Calculated properties

HfTaC2 in P4/mmm (using the TiTaC2 cell parameters) was studied in r²SCAN, where its second-order elastic constant C13 equals 169.9 GPa, its second-order elastic constant C33 equals 948.9 GPa, its second-order elastic constant C44 equals 225.0 GPa, its isotropic Poisson ratio (VRH) equals 0.232, its isotropic aggregate VP equals 7.301 km/s and its S-wave velocity of the polycrystalline material equals 4.315 km/s.

CoCuSn2 in P-3m1 (-0.5% isotropic strain within the (11-20) plane) was studied in r²SCAN, where its D(E) averaged from about 0.2 eV below to about 0.2 eV above EF equals 0.596 states/eV per atom, its mean Fermi speed equals 5.819 10⁵ m/s, its strain energy Es equals 0.487 meV atom⁻¹ and its mean biaxial stress (tension positive) equals -0.766 GPa.

Within PBE+U, Ca3ZnCrO6 in R-3c is found to have a magnetic moment per atom of 0.00 μ_B/atom.

MnPt2Co9 in P-3m1 was studied in DFT-LDA (remark: doubtful: it includes the strain energy of another functional's geometry), where its formation energy equals 0.05 eV/atom.

Within GGA-PBEsol, NaCoF4 in Cmmm is found to have a magnetic moment per atom of 0.67 μ_B/atom.

Within PBE+U, KMnTa2O7 in Pmc2_1 is found to have a magnetic moment per atom of 0.36 μ_B/atom.

rock-salt rubidium bromide in Fm-3m was studied in GW (G0W0@PBE), where its theoretical E_gap equals 6.78 eV. When it is measured, the band gap is 7.7 eV (single crystal).

Dy2V2O7 in Fd-3m was studied in PBE+U, where its volume equals 11.8 A^3/atom.

NbN (niobium nitride) in Fm-3m was studied in GGA-PBE, where its volume equals 10.8 A^3/atom. Experiment gives NbN (Fm-3m) a volume of 10.57 Å³/atom (diffraction).

Within HSE, LaEuO3 in P3m1 is found to have a maximum spin magnetic moment on a single atom of 5.915 μB.

WAs2 (tungsten diarsenide) in I4/mmm was studied in PET-OMat-S (machine-learned potential) (remark: doubtful: it includes the strain energy of another functional's geometry), where its formation energy equals 0.27 eV/atom.

In2PSb in P3m1 was studied in GGA-PBEsol (remark: without LO-TO splitting), where its highest-frequency Γ mode without LO–TO splitting equals 292 cm^-1.